Simulation summary

tetragonal Na₃RuH₇ (P4₂/mnm, No. 136) by DFT (r2SCAN) -> atomic volume 10.7 A^3/atom; vs measured: volume 11.13 Å³/atom (diffraction)
rhombohedral Ba₃Ta₂O₈ (R3̄m, No. 166) by DFT (r2SCAN) -> atomic volume 17.5 A^3/atom
Ag2ZnSiS4 (Pmn21) by DFT (r2SCAN) -> atomic volume 20.8 A^3/atom
orthorhombic rubidium magnesium triiodide (Pnma, No. 62) by r2SCAN+rVV10 -> atomic volume 37.0 A^3/atom